{"formula": "ordered TlGaSe1.5Te0.5", "sg": "#160", "case": "ε_biax = +2.4% in the (0001) plane, all other strains zero", "xc": "HSE06+D3(BJ)", "theoretical band gap [eV]": 0.3}
{"formula": "KAlGe", "sg": "#187", "xc": "TASK", "theoretical band gap [eV]": 0.8}
{"formula": "MgTe", "sg": "#136", "xc": "HSE06 hybrid DFT", "theoretical band gap [eV]": 3.3, "experimental value": "MgTe (F-43m): band gap 3.67 eV (2 K)"}
{"formula": "CuZn3", "sg": "I4/mmm", "xc": "r2SCAN meta-GGA", "theoretical band gap [eV]": 0.0}
{"formula": "orthorhombic Sb2Se3", "case": "-1% isotropic strain within the (010) plane", "xc": "HSE06+D3", "theoretical band gap [eV]": 1.4, "experimental value": "unstrained Sb2Se3 (Pnma): band gap 1.15 eV"}
{"formula": "ScTaO4", "sg": "#119", "xc": "DD-RSH-CAM", "theoretical band gap [eV]": 5.2}
{"formula": "Cu2CdGeSSe3", "sg": "#8", "case": "under an applied pressure of 1 GPa", "xc": "HSE12s", "theoretical band gap [eV]": 1.3}
{"formula": "rock-salt HfN", "sg": "Fm-3m", "case": "-1.2% uniaxial strain along [111]", "xc": "HSE06 hybrid DFT", "theoretical band gap [eV]": 0.0, "experimental value": "unstrained HfN (Fm-3m): band gap 0 eV (a metal, no gap)"}
{"formula": "InNbO4", "sg": "#18", "xc": "DD-r2SCANH", "theoretical band gap [eV]": 4.3}
{"formula": "CaAsS3", "sg": "#148", "xc": "HSE06+D3", "theoretical band gap [eV]": 3.2}
{"formula": "cubic perovskite BaMoO3", "sg": "#221", "xc": "DFT-LDA", "theoretical band gap [eV]": 0.0}
{"formula": "Au3NbSe2Te2", "sg": "#35", "case": "at the lattice parameters of Ag3NbSe2Te2", "xc": "GW (G₀W₀@r2SCAN)", "theoretical band gap [eV]": 1.2}
{"formula": "Lu3BiSb2O6", "sg": "#12", "xc": "HSE06 hybrid DFT", "theoretical band gap [eV]": 0.0}
{"formula": "ordered In0.75Ga0.25S", "sg": "#6", "xc": "HSE06 hybrid DFT", "theoretical band gap [eV]": 1.9}
{"formula": "ZnPdAu6", "sg": "I4/mmm", "xc": "HSE06 hybrid DFT", "theoretical band gap [eV]": 0.0}
{"formula": "Ba2ReH7", "sg": "#8", "xc": "HISS+SOC", "theoretical band gap [eV]": 2.6}
{"formula": "LaPtAsO6", "sg": "#149", "case": "at the lattice parameters of LaPtSbO6", "xc": "OFR2", "theoretical band gap [eV]": 2.1}
{"formula": "YNaSTe", "sg": "#160", "xc": "M06", "theoretical band gap [eV]": 2.8}
{"formula": "ordered Cs0.5Rb0.5AuTeSe2", "sg": "#5", "case": "uniaxial strain ε = -0.5% along [100]", "xc": "HSE06 hybrid DFT", "theoretical band gap [eV]": 1.8}
{"formula": "WVC2", "sg": "#38", "xc": "HSE06 hybrid DFT", "theoretical band gap [eV]": 0.0}
{"formula": "Ga7NP3As3", "sg": "R3m", "xc": "HSEsol", "theoretical band gap [eV]": 0.0}
{"formula": "ZnAlBSe4", "sg": "I-4", "xc": "HSE06 hybrid DFT", "theoretical band gap [eV]": 3.3}
{"formula": "Zn2Sn3O8", "sg": "#12", "xc": "LMBJ", "theoretical band gap [eV]": 3.6}
{"formula": "NaBiSn2O6", "sg": "#146", "xc": "HSE03+SOC", "theoretical band gap [eV]": 3.0}